[SevenNet-0 (machine-learned potential)] tetragonal WMoO6 in P4mm, at 3 GPa: volume = 14.3 Å³/atom
[rVV10] trigonal Ge2Sc2Te5 in P-3m1, -2.4% biaxial strain in the (0001) plane: strain normal to the (0001) plane = 1.781 %
[DFT (PBE)] hexagonal HoFe6Sn4Ge2 in P6/mmm: lattice constant a = 5.290 Å, lattice constant c = 8.730 Å
[DFT (PBEsol)] tetragonal BaSrTi2O6 in P4/mmm, +0.5% uniaxial strain along [001]: energy relative to the unstrained cell = 0.234 meV/atom, uniaxial stress, positive in tension = 1.372 GPa
[revPBE+D3(BJ)] InAlO3 in R-3c: volume = 10.1 Å³/atom
[DFT (PBE)] tetragonal Zn2SeTe in P-4m2: volume = 26.5 Å³/atom
[DFT (PBE)] monoclinic Al2GeSiO7 in Cm: mean distance from the Al site to its 6 nearest neighbours = 2.070 Å
[Tersoff (force field)] orthorhombic GeSi3 in Pmn21, +3% biaxial strain in the (010) plane, other dimensions held: energy relative to the unstrained cell = 24.36 meV/atom, mean in-plane stress, positive in tension = 5.902 GPa
[DFT (PBE)] orthorhombic MgZn6O7 in Imm2, +2% biaxial strain in the (001) plane: lattice constant a = 3.341 Å, lattice constant b = 23.35 Å, lattice constant c = 4.473 Å, density = 5.030 g/cm³, mean distance to the nearest neighbour = 2.005 Å, shortest distance from Mg to its first shell of neighbours = 1.988 Å
[GW (G₀W₀@PBEsol)] cubic TiPtSi in F-43m: theoretical band gap = 1.31 eV
[DFT (PBEsol)] ScTeI, sheet: mean distance to the nearest neighbour = 2.872 Å, height between the outermost atoms = 3.428 Å, lattice constant a = 4.054 Å, mean distance from the Sc site to its 6 nearest neighbours = 2.904 Å
[GW (G₀W₀@PBE)] rhombohedral InGaO3 in R-3: theoretical smallest direct gap = 2.965 eV [experiment: InGaO3 (β-Ga2O3 type, C2/m): band gap 3.3 eV (approximate)]
[rev-vdW-DF2] trigonal Hf2SSe3 in P3m1: bulk modulus = 39 GPa
[MACE-MPA-0 (machine-learned potential)] SnSSe, isolated sheet (remark: without LO-TO splitting): highest zone-center phonon = 295 cm-1
[PET-OMAD-S (machine-learned potential)] rock-salt MgS in Fm-3m, at 10 GPa: volume = 15.6 Å³/atom [experiment: MgS (Fm-3m) at ambient pressure: volume 17.61 Å³/atom (diffraction)]
[DFT (PBE)] tetragonal Li2PbNb2O7 in I4/mmm: density = 5.901 g/cm³, mean distance to the nearest neighbour = 2.051 Å, lattice constant a = 3.990 Å, lattice constant c = 18.34 Å, mean distance from the Pb site to its 12 nearest neighbours = 2.818 Å
[PBE+D3(BJ)] monoclinic HfSnSe4 in C2/m: lattice constant a = 13.94 Å, lattice constant b = 3.770 Å, lattice constant c = 13.16 Å, density = 6.743 g/cm³, mean distance to the nearest neighbour = 2.673 Å, β of the conventional cell = 119.1 °
[DFT (PBEsol)] orthorhombic NiFe7B4 in Cmm2: density = 7.918 g/cm³, mean distance to the nearest neighbour = 2.113 Å, lattice constant a = 4.155 Å, lattice constant b = 7.026 Å, lattice constant c = 7.082 Å, mean distance from the Ni site to its 15 nearest neighbours = 2.456 Å
[PBE0@PBE] vacancy-ordered double perovskite Cs2TeI6: theoretical band gap = 2.42 eV [experiment: band gap 1.5 eV (powder, 300 K, UV-vis absorption)]
[PBE+D3(BJ)] trigonal TiMoSe4 in P-3m1, on the lattice of WMoSe4: density of states within about 0.4 eV of the Fermi level = 0.317 states/eV per atom
[rev-vdW-DF2+U] orthorhombic Sr4Fe4O11 in Cmmm, -3% uniaxial strain along [001]: density of states within about 0.4 eV of the Fermi level = 0.078 states/eV per atom, spin polarisation near the Fermi level = 76.25 %, largest spin moment on one atom = 4.147 μB [experiment: unstrained Sr4Fe4O11 (orthorhombic oxygen-vacancy-ordered perovskite, Cmmm): ordered moment 3.55 μB (powder, for Fe, neutron diffraction)]
[DFT (r2SCAN)] monoclinic RuPdNi2Ge4 in Pm, -2.25% biaxial strain in the (001) plane, other dimensions held: density of states within about 0.2 eV of the Fermi level = 0.289 states/eV per atom, energy relative to the unstrained cell = 18.08 meV/atom, mean in-plane stress, positive in tension = -9.307 GPa
[DFT (r2SCAN)] orthorhombic CsInI4 in Cmmm: hole mass (harmonic mean over directions) = 2.352 m_e
[DFT (r2SCAN)] tetragonal WAl3 in I4/mmm: volume = 14.8 Å³/atom